[DFT-r2SCAN] zeta-V2O5: volume per atom = 12.5 A^3/atom; vs measured: V2O5 (Pmmn): volume = 12.65 Å³/atom (diffraction)